DFT results

cubic disilver oxide (#224) | PET-OMat-S (machine-learned potential) | V/N 18.6 Å³ per atom; vs measured: volume = 17.50 Å³/atom (diffraction)
MnGeO4 (Cmmm) | PBE (remark: not the ground state) | V/N 9.6 Å³ per atom
Al2CO (aluminium monoxycarbide) (#187), at 6 GPa | GW (G₀W₀@PBE) | calculated E_g 3.48 eV
AlB3Sb4 (#187) | PBE+D3(BJ) (remark: doubtful) | D(E) averaged from about 0.2 eV below to about 0.2 eV above E_F 0.286 states/eV per atom
Ge9Si5 (R3m), +1.6% biaxial strain in the (0001) plane | PBEsol | energy relative to the unstrained structure 6.228 meV per atom | average in-plane stress (σ_xx + σ_yy)/2 (tensile > 0) 2.832 GPa
YGa2 (#191) | PBEsol | bulk modulus 82 GPa
CaLa2ZrO6 (#14) | MACE-MPA-0 (machine-learned potential) | V/N 14.9 Å³ per atom
4H-carborundum (#186), started as P63mc (form 1) | PBE | structural energy difference relative to the R3m form -0.13 meV per atom
Ni (Fm-3m) | PBE | D(E) averaged from about 0.2 eV below to about 0.2 eV above E_F 1.698 states/eV per atom | ⟨v_F⟩ 2.772 10⁵ m/s | spin polarization ratio near the Fermi energy -79.83 % | Hill-averaged shear modulus G_H 93.45 GPa | Young's modulus E in the Hill approximation 241.9 GPa | stiffness matrix element C11 273.9 GPa; vs measured: shear modulus = 77 GPa, Young's modulus = 210 GPa (approximate), C11 = 250 GPa (rounded values)
RhCo (#187), +2% biaxial strain in the (0001) plane | MS2 | total magnetic moment per atom 1.30 μB/atom
ordered W0.25Mo0.75Te2 (#44) | r2SCAN+rVV10 | E_f -0.25 eV atom⁻¹
PbGe (#216) | r²SCAN | D(E) averaged from about 0.2 eV below to about 0.2 eV above E_F 0.133 states/eV per atom
CoZnSiO4 (Imma), -1% biaxial strain in the (100) plane | PBEsol | V/N 9.6 Å³ per atom
NbTe2 (niobium(IV) telluride), isolated sheet | PBE | E_f -0.43 eV atom⁻¹
V2WCN2 (Pm) | r²SCAN | mass density 9.022 g/cm3 | average distance from each atom to its closest neighbor 1.960 Å | a-axis lattice constant 4.958 Å | lattice parameter b 2.767 Å | c-axis length 5.023 Å | β (conventional cell) 119.5 °
InAlO3 (#160) | vdW-DF2 | V/N 11.9 Å³ per atom
orthorhombic thallium monobromide | r²SCAN (remark: doubtful) | lattice parameter b 12.46 Å
Ta3Nb5N8 (P3m1), -2.4% biaxial strain in the (0001) plane, other dimensions held | r²SCAN | average distance from each atom to its closest neighbor 2.196 Å | smallest first-neighbour distance of tantalum 2.193 Å | longest center-to-vertex distance in the Ta coordination polyhedron 2.202 Å
Sc2CF2 (P-3m1) | SevenNet-l3i5 (machine-learned potential) | bulk modulus 65 GPa
LiSi2 (#164) | WC (remark: without LO-TO splitting) | highest phonon wavenumber at q = 0 (without LO–TO splitting) 483 cm-1
ZnAl2SnO6 (#164) | PBE+D3(BJ) | a-axis lattice constant 3.114 Å | c-axis length 13.48 Å | mass density 4.899 g/cm3 | average distance from each atom to its closest neighbor 1.899 Å
NiO (nickelous oxide) (#166) | PBE | Hill-averaged shear modulus G_H 75.91 GPa | Young's modulus E in the Hill approximation 201.6 GPa | stiffness matrix element C11 292.7 GPa | stiffness matrix element C12 140.6 GPa | stiffness matrix element C13 154.8 GPa | stiffness matrix element C33 270.7 GPa; vs measured: shear modulus = 89.5 GPa (trigonal, single crystal, 300 K, Hill average from single-crystal constants, ultrasonic pulse), Young's modulus = 231.9 GPa (single crystal, 298 K, Voigt-Reuss-Hill average of measured pseudocubic elastic constants)
TiNbB2 (P4/mmm) | PBE | V/N 11.9 Å³ per atom
NbW2MoS8 (#156), +2% biaxial strain in the (0001) plane | PBE+D3(BJ) | energy relative to the unstrained structure 11.44 meV per atom | average in-plane stress (σ_xx + σ_yy)/2 (tensile > 0) 5.248 GPa
In3Se2S, isolated sheet | PBE | calculated direct band gap 1.559 eV
Zn5STe4 (R3m) | MACE-MPA-0 (machine-learned potential) | bulk modulus 46 GPa
CuVSSe (Pmm2), +1% biaxial strain in the (001) plane | LDA | V/N 19.0 Å³ per atom
Nd2O3 (P-3m1) | PBEsol | a-axis lattice constant 3.753 Å | c-axis length 5.917 Å | mass density 7.742 g/cm3 | average distance from each atom to its closest neighbor 2.330 Å | smallest first-neighbour distance of oxygen 2.262 Å | longest center-to-vertex distance in the O coordination polyhedron 2.604 Å; vs measured: a = 3.831, c = 5.998 Å (hexagonal, X-ray diffraction), density = 7.24 g/cm³
ordered HgCl0.5I0.5 (#107) | LDA (remark: without LO-TO splitting) | highest phonon wavenumber at q = 0 (without LO–TO splitting) 240 cm-1
zincblende gallium monophosphide, -1% biaxial strain in the (110) plane | PBEsol0 | calculated E_g 2.69 eV; vs measured: GaP (F-43m): band gap = 2.25 eV (p-type)
Bi4P3Cl3 (Cm) | PBE | E_f -0.23 eV atom⁻¹
TiSnSe4 (#156) | PET-MAD-S 1.6+D3(BJ) (machine-learned potential) | lowest Γ-point phonon frequency excluding acoustic modes (imaginary reported as negative) 21.03 cm-1